Computed values

Compound	Symmetry	lab value	Method	Cell volume per atom [A^3/atom]
LiMgPd	Pbam	-	r2SCAN	16
Hg2AsCl2	C2/m	volume = 25.18 Å³/atom (diffraction)	r²SCAN+rVV10	25
pyrochlore lutetium pyrogermanate	-	Lu2Ge2O7 (P41212): volume = 12.43 Å³/atom (diffraction)	r2SCAN	11
copper(II) selenide (CuSe)	P-3m1	CuSe (P63/mmc): volume = 19.31 Å³/atom (diffraction)	r²SCAN+rVV10	20
rock salt tin selenide	Fm-3m	volume = 27.27 Å³/atom (diffraction)	r²SCAN+rVV10	27
AcIn3	Pm-3m	-	r²SCAN+rVV10	29
boron oxyfluoride (BOF)	Pca2_1	-	r²SCAN+D4	9
Ba2ZnCl6	Pc	-	r²SCAN+rVV10	27
Ni2Pt6Al	P-31m	-	PBE	14
Pt5AgP	P4/mmm	-	r2SCAN	16
Ni2Pd2Bi3Sb	Pmm2	-	r2SCAN	20
MoIrP	Pnma	-	r2SCAN	14
Heusler ScPd2Pb	-	-	r²SCAN+rVV10	18
IrInSn	F-43m	-	r2SCAN	21
ScSBr	Pmmn	-	r²SCAN+D4	26
BaGdSb	I4/mmm	-	r²SCAN+rVV10	36